Sc2GaAlN4 in P4mm / r²SCAN / V/N 10.3 Å³ per atom
tetra-auricupride (AuCu), +1.6% uniaxial strain along [110] / PET-MAD-S 1.6 (machine-learned potential) / V/N 14.6 Å³ per atom [lab value: unstrained AuCu (P4/mmm): volume = 14.39 Å³/atom (diffraction)]
AgSn in No. 191 / DFT-LDA / V/N 22.5 Å³ per atom
AuCu3Sn4 in No. 164, -1% uniaxial strain along [11-20] / r²SCAN / V/N 19.6 Å³ per atom
NbS2H in No. 160 / HSE06+D3(BJ) / V/N 14.0 Å³ per atom
PdNiSn in No. 129 / SOGGA / V/N 15.5 Å³ per atom
A15 Mo3Si in Pm-3n / HSE / V/N 14.3 Å³ per atom [lab value: volume = 14.58 Å³/atom (diffraction)]
Ni3In in P63/mmc / MACE-MPA-0 (machine-learned potential) / V/N 13.0 Å³ per atom
Ba2InTe4 in No. 11, +2% biaxial strain in the (001) plane / r²SCAN / V/N 39.8 Å³ per atom
ordered In0.5Ga0.5As0.5Sb0.5 in No. 123 / SCAN / V/N 23.2 Å³ per atom
LaAuCu2 in No. 63 / BLYP / V/N 20.7 Å³ per atom
Sr2GaNbO6 in I4/m / GGA-PBEsol / V/N 12.2 Å³ per atom
Cd6S2SeTe3 in No. 8, -1% biaxial strain in the (001) plane / r²SCAN / V/N 30.4 Å³ per atom
Nb3W5 in No. 229 / MACE-MPA-0 (machine-learned potential) / V/N 16.8 Å³ per atom
RbCuC2 in No. 131 / SevenNet-0 (machine-learned potential) / V/N 25.7 Å³ per atom [lab value: volume = 25.13 Å³/atom (diffraction)]
hexagonal boron nitride / rev-vdW-DF2 / V/N 8.9 Å³ per atom [lab value: volume = 9.04 Å³/atom (diffraction)]